Computed values

| Compound | Symmetry | System | observed | Theory | Remark | Result |
|---|---|---|---|---|---|---|
| zirconium-doped zinc blende AlN, 6.25% of cation sites, with vacancy compensation on 2.08% of cation sites | - | cell and ions relaxed to zero stress, single Al44Zr3N48 SQS cell | - | LDA | not checked against measurements | lattice constant a 4.382 Å |
| B1-phase Al0.67Sc0.33N with La occupying 8.33% of cation sites | - | cell and ions relaxed to zero stress, single Al28Sc16La4N48 SQS cell | - | PBEsol | not checked against measurements | lattice constant a 4.362 Å |
| magnesium-doped wurtzite ZnO (16.7% of cation sites) | - | cell and ions relaxed to zero stress, single Zn40Mg8O48 SQS cell | - | PBEsol | not checked against measurements | lattice constant a 3.236 Å; lattice constant c 5.198 Å |
| FeB-type hafnium monosilicide | - | - | a = 6.889, b = 3.772, c = 5.223 Å (diffraction, on the paper's own axes) | r²SCAN | - | lattice constant a 6.8676 Å; lattice constant b 3.7711 Å; lattice constant c 5.2262 Å |
| lanthanum-doped Hf0.5Zr0.5O2 in the polar Pca2_1 phase, La on 6.25% of cation sites with compensating V_O on 1.56% of O sites | - | (111) film, 0% epitaxial strain, one Hf15Zr15La2O63 SQS supercell | - | r2SCAN+rVV10 | not checked against measurements | lattice constant a 5.277 Å; lattice constant b 5.068 Å; lattice constant c 5.114 Å |
| wurtzite AlN with Mg on 8.33% of the cation sites and Hf on 8.33% of the cation sites | - | stress-free, one quasi-random Al40Mg4Hf4N48 cell | - | r2SCAN+rVV10 | not checked against measurements | lattice constant a 3.171 Å; lattice constant c 4.999 Å |
| Al2Y | Fd-3m | - | a = 7.853 Å (C15) | RPBE | - | lattice constant a 7.9362 Å |
| B1-phase Al0.83Sc0.17N with Y occupying 4.17% of cation sites | - | cell and ions relaxed to zero stress, single Al38Sc8Y2N48 SQS cell | - | r²SCAN | not checked against measurements | lattice constant a 4.180 Å |
| HfGa2 intermetallic | I41/amd, No. 141 | - | a = 4.041, c = 25.438 Å (polycrystal, X-ray powder diffraction) | r²SCAN | - | lattice constant a 4.030 Å; lattice constant c 25.392 Å |
| Pd2Be intermetallic | I4/mmm, No. 139 | - | a = 2.75, c = 9.715 Å (295 K, powder X-ray diffraction) | PBEsol | - | lattice constant a 2.738 Å; lattice constant c 9.707 Å |
| polar orthorhombic (Pca21) Hf0.5Zr0.5O2 with Te on 3.12% of the cation sites | - | stress-free, one quasi-random Zr16Hf15TeO64 cell | - | HSE06 | not checked against measurements | lattice constant a 5.268 Å; lattice constant b 5.054 Å; lattice constant c 5.079 Å |
| B1-phase AlN with Sc occupying 37.5% of cation sites | - | cell and ions relaxed to zero stress, single Al30Sc18N48 SQS cell | - | r²SCAN | - | lattice constant a 4.239 Å |